First-principles data

## PtSn3O5 (space group Pc)
r2SCAN+rVV10 results
mean atomic volume: 13.9 Å³ per atom

## monoclinic InVO4 (space group C2/m)
r2SCAN results
mean atomic volume: 13.8 Å³ per atom
measured: InVO4 (Cmcm): volume 13.53 Å³/atom (diffraction)

## Ti5NbC5 (space group C2/m)
r2SCAN results
mean atomic volume: 11.3 Å³ per atom

## ZnV3O6 (space group Pc)
r2SCAN+U results
mean atomic volume: 10.2 Å³ per atom

## TiV2Al (space group I4/mmm)
PBEsol results
mean atomic volume: 14.3 Å³ per atom

## Mn2BN (space group P6_3/mmc)
r2SCAN results
mean atomic volume: 9.3 Å³ per atom

## AgTaSb2S6 (space group P21)
r2SCAN+rVV10 results
mean atomic volume: 22.8 Å³ per atom

## molybdenite (MoS2) (space group P6_3/mmc)
r2SCAN+rVV10 results
mean atomic volume: 18.1 Å³ per atom
measured: volume 17.73 Å³/atom (diffraction)

## Si2Bi2Se (space group P2/m)
r2SCAN+rVV10 results
mean atomic volume: 27.5 Å³ per atom

## VCrCo2Si2 (space group P2_1/m)
r2SCAN results
mean atomic volume: 12.0 Å³ per atom

## TiCrPt6 (space group P6_3/mmc)
r2SCAN results
mean atomic volume: 15.0 Å³ per atom

## NbVO5 (space group P4_2/m)
r2SCAN results
mean atomic volume: 12.1 Å³ per atom